First-principles data

crystal; symmetry; case; functional; remark; result; observed
Pd₅Si; C2/m; -; DFT-r2SCAN; -; enthalpy of formation -0.35 eV atom⁻¹; -
CoAg₃Au₃In₅; P3m1; -; WC; -; "mean density of states in a window of roughly ±0.4 eV centred on E_F 0.635 states/eV per atom; spin polarisation near the Fermi level -40.10 %; largest atomic spin magnetic moment 1.788 Bohr magnetons"; -
NaSrPbNbO₆; F-43m; -; DFT-HSE06; doubtful; hole effective mass (harmonic mean over directions) 1.409 m0; -
Sr3MoO6; C2/m; -0.75% uniaxial strain along [010]; evGW0@r2SCAN; -; theoretical E_g 4.22 eV; -
Ru13Ir3; P4/mmm; -; DFT-HSE06; -; net magnetic moment μ 0.94 μ_B/atom; -
Sc₄SbTe₄; C2/m; -2% uniaxial strain along [001]; DFT-r2SCAN; -; "first-shell Te bond distance (max.) 2.962 angstrom; mean ε_trans 0.523 %"; -
KHF₂; C2/m; on the lattice of TlHF2; N12; -; Debye temperature from elastic wave velocities 245.9 K; -
Cs₂CaCd₂Te₄; C2/m; -; PET-OMat-S (machine-learned potential); -; enthalpy of formation -0.99 eV atom⁻¹; -
rock salt TlCl; -; +1% biaxial strain in the (110) plane; DFT-HSE06; -; atomic volume 34.8 Å³/atom; unstrained TlCl (Pm-3m): volume 29.68 Å³/atom (diffraction)
ordered Mg₀.₅Zn₀.₅Rh₂Ga; I-4m2; -; SOGGA; -; theoretical E_g 0.00 eV; -
Ta2W3; R-3m; -3% uniaxial strain along [0001]; DFT-r2SCAN; -; mean ε_trans 1.062 %; -
double perovskite Ba₂ScNbO₆; -; -; DFT-PBEsol; -; "D_calc 6.146 g/cm³; average nearest-neighbour interatomic distance 2.184 angstrom; unit-cell parameter a 8.191 angstrom; ⟨d_NN⟩ (Sc site, 6-fold coordination) 2.104 angstrom"; a = 8.234 Å (X-ray powder diffraction)
Co₃CuInBi; P3m1; -; DFT-PBEsol; -; "unit-cell parameter a 4.281 angstrom; unit-cell parameter c 5.283 angstrom; D_calc 11.17 g/cm³; average nearest-neighbour interatomic distance 2.552 angstrom"; -
Ge₄RuP₄; P1; -2.25% uniaxial strain along [100]; PBEsol+DMFT; -; theoretical E_g 1.13 eV; -
TiV₂Mo; Immm; on the lattice of TiV2Cr; MACE-MPA-0 (machine-learned potential); -; bulk modulus B 247 GPa; -
NbV₇B₈; C2; -; optB86b-vdW; -; theoretical E_g 0.00 eV; -
Gd₂C; R-3m; -; DFT-PBEsol; -; atomic volume 22.7 Å³/atom; -
Sc4ZrO; C2/c; +4.5% uniaxial strain along [100]; vdW-DF3-opt2; -; theoretical E_g 0.00 eV; -
FeNi9Pd2; P4/mmm; -; PET-OMat-S (machine-learned potential); -; lowest optical phonon frequency at Γ (imaginary shown as negative) 97.82 1/cm; -
ordered Cu₂Cd₀.₅Hg₀.₅SnSe₂Te₂; Amm2; -; PET-OMat-S (machine-learned potential); without LO-TO splitting; highest-frequency Γ mode without LO–TO splitting 200 1/cm; -
MnGeI4; C2/m; -; PBEsol+DMFT; -; "largest long-lived d-shell local moment in the paramagnetic state 4.877 Bohr magnetons; largest instantaneous d-shell magnetic moment 4.889 Bohr magnetons"; -
BaCa2Sn; Cmcm; -; MACE-MPA-0 (machine-learned potential); doubtful: it relaxed to a cell whose proportions differ from the given one's by over 8%; atomic volume 40.0 Å³/atom; -
Cr₃Ni₂; P4/mmm; -; MEAM (force field); without LO-TO splitting; highest-frequency Γ mode without LO–TO splitting 311 1/cm; -
PdAu₂In₂; P-3m1; -; HSE03; -; theoretical E_g 0.00 eV; -